First-principles data

Compound; Space group; System; Functional; Remark; Result; observed
monoclinic Ta-Mo compound Ta4Mo3; C2/m, #12; biaxially strained by +0.5% in the (001) plane; DFT-r2SCAN; -; volume 17.0 Å³/atom; -
trigonal Pt-Cu-Al compound Pt3CuAl2; P3m1, #156; -; MACE-MPA-0 (machine-learned potential); -; "shear modulus (Hill average) 50.30 GPa; Young's modulus (Hill average) 137.0 GPa; elastic constant C11 212.8 GPa; elastic constant C12 130.0 GPa; elastic constant C13 125.2 GPa; elastic constant C33 315.9 GPa"; -
rhombohedral SnGe3Te4; R-3m, #166; -; DFT (LDA); doubtful: it includes the strain energy of another functional's geometry; formation energy -0.13 eV/atom; -
cubic SrMoS3 (strontium molybdenum sulfide); Pm-3m, #221; at p = 6 GPa; r2SCAN+SOC; -; volume 20.3 Å³/atom; -
orthorhombic Ba2Lu2Se5 (barium lutetium selenide); Ima2, #46; -; DFT-PBEsol; -; formation energy -1.85 eV/atom; -
Ta4Mo; R-3m; -; PET-OMat-S (machine-learned potential); -; "shear modulus (Hill average) 47.09 GPa; Young's modulus (Hill average) 130.9 GPa; elastic constant C11 254.5 GPa; elastic constant C12 170.2 GPa; elastic constant C13 164.3 GPa; elastic constant C33 274.2 GPa"; -
cubic Rb2MgCdF6 (rubidium magnesium cadmium fluoride); Fm-3m, #225; biaxially strained by -2% in the (001) plane; HSE06+BSE; -; "binding energy of the lowest direct exciton 1.674 eV; refractive index at 589 nm with excitons 1.558"; -
cubic U-Co-In compound UCo4In; F-43m, #216; -; DFT-PBEsol; doubtful; largest spin moment on one atom 0.794 μB; -
rhombohedral Ru-Co-Cu compound Ru2Co4Cu; R3m, #160; -; DFT-r2SCAN; -; "density of states within about 0.2 eV of the Fermi level 0.875 states/eV per atom; spin polarisation near the Fermi level -27.24 %; largest spin moment on one atom 1.944 μB"; -
Ca2MnS3; P-3m1; -; LDA+U; not the ground state; calculated band gap 1.48 eV; -
trigonal Ru2Ga2Ge (ruthenium gallium germanide); P-3m1, #164; -; MACE-MPA-0 (machine-learned potential); -; formation energy -0.22 eV/atom; -
monoclinic In2Zr2Se3S3; Pm, #6; biaxially strained by +3% in the (001) plane; DFT-r2SCAN; -; "lattice constant a 6.827 Å; lattice constant b 6.612 Å; lattice constant c 6.696 Å; density 4.747 g/cm³; mean distance to the nearest neighbour 2.673 Å; shortest distance from Se to its first shell of neighbours 2.765 Å"; -
orthorhombic Nb2Sn3Ge (niobium tin germanide); Fdd2, #43; -; PET-MAD-S 1.6 (machine-learned potential); -; volume 21.3 Å³/atom; -
A15 Mo3Pt; Pm-3n, #223; biaxially strained by -1% in the (001) plane; MACE-MPA-0 (machine-learned potential); -; "energy relative to the unstrained cell 4.780 meV/atom; mean in-plane stress, positive in tension -4.951 GPa"; -
chalcopyrite copper aluminum ditelluride; -; -; DFT-HSE06; -; volume 27.6 Å³/atom; -
cubic Nb-Fe compound NbFe3; Pm-3m, #221; same cell size and shape as VFe3; DFT-r2SCAN; doubtful; "elastic constant C11 126.4 GPa; elastic constant C12 315.0 GPa; elastic constant C44 -75.04 GPa"; -
orthorhombic Mg3YLu2Co2Au; Amm2, #38; -; PET-OMat-S (machine-learned potential); without LO-TO splitting; highest zone-center phonon frequency 290 cm-1; -
tetragonal Fe-Pt-Ga compound FePt2Ga; I4/mmm, #139; +2% [001] uniaxial strain; PBEsol+SOC; -; net magnetic moment 0.82 μB/atom; -
monoclinic W-Nb compound WNb10; C2/m, #12; -; DFT-r2SCAN; -; calculated band gap 0.00 eV; -
trigonal GeSi4C; P3m1, #156; -; DFT-r2SCAN; -; calculated band gap 0.00 eV; -
hexagonal SrVB4 (strontium vanadium boride); P6/mmm, #191; -; DFT-PBEsol; -; formation energy -0.37 eV/atom; -
tetragonal Mo-Pd-Cu compound MoPd2Cu; I4/mmm, #139; -; DFT-PBEsol; -; calculated band gap 0.00 eV; -
orthorhombic W-Au compound WAu3; Pmmn, #59; +1.5% [010] uniaxial strain; DFT-HSE06; -; calculated band gap 0.00 eV; -
orthorhombic CO2 (carbon dioxide); Pnma, #62; initial space group Pna21; SevenNet-l3i5+D3(BJ) (machine-learned potential); doubtful: it relaxed to a cell whose proportions differ from the given one's by over 8%; volume 14.2 Å³/atom; CO2 (Pa-3): volume 14.82 Å³/atom (150 K, diffraction)